With PBEsol+DMFT, we obtain for NbWGe2Si2 (C2/m, No. 12) a calculated bandgap energy of 0.00 eV. With DD-r2SCANH+SOC, we obtain for BaSr3H4As4 (Imm2) a calculated bandgap energy of 2.09 eV. With MS-PBEl, we obtain for BaSrPb (F-43m, No. 216) a calculated bandgap energy of 0.18 eV. With HSE06, we obtain for LaScO4 (Cm, No. 8) a calculated bandgap energy of 5.20 eV. With GW (G0W0@r2SCAN), we obtain for Ge3Se4O2 (P1, No. 1) (under biaxial strain of +2.4% in the (010) plane, other dimensions fixed) a calculated bandgap energy of 2.52 eV. Calculations on TiAl4 (I4/mmm) with SCAN yield a calculated bandgap energy of 0.00 eV. Calculations on SnSeTe (P3m1, No. 156) with vdW-DF-cx yield a calculated bandgap energy of 0.00 eV. With r²SCAN, we obtain for zincblende BN (ε = +3.6% along [001], all other strain components zero) a calculated bandgap energy of 4.64 eV. Experiment gives unstrained BN (cubic, F-43m) a band gap of 6.0 eV (uncertainty 0.5 eV, X-ray emission spectra). Calculations on Cs2BiOF5 (I4mm, No. 107) with GW (G0W0@HSE06) yield a calculated bandgap energy of 5.75 eV. With HSE06, we obtain for MgCd3Hg2S6 (P3m1, No. 156) (ε = +1.6% along [11-20], all other strain components zero) a calculated bandgap energy of 1.31 eV. Calculations on LaAl2GaN4 (Pmm2) with rMS-RPBEl yield a calculated bandgap energy of 1.12 eV. With PBEsol+SOC, we obtain for TaIr (Cmmm, No. 65) (in the VIr lattice) a calculated bandgap energy of 0.00 eV. With revM11, we obtain for MgCd2ZnS4 (P-42m, No. 111) a calculated bandgap energy of 7.56 eV. Calculations on chalcopyrite MgSiAs2 (I-42d, No. 122) ((001)-plane biaxial strain: +3%) with B3PW91 yield a calculated bandgap energy of 2.04 eV. As measured, unstrained MgSiAs2 (I-42d) has a band gap of 1.83 eV. Calculations on HfNbTa2Ge2 (Cmcm, No. 63) (at a pressure of 5 GPa) with optB88-vdW yield a calculated bandgap energy of 0.00 eV. Calculations on SnPbGe2 (P3m1, No. 156) with HISS yield a calculated bandgap energy of 0.00 eV.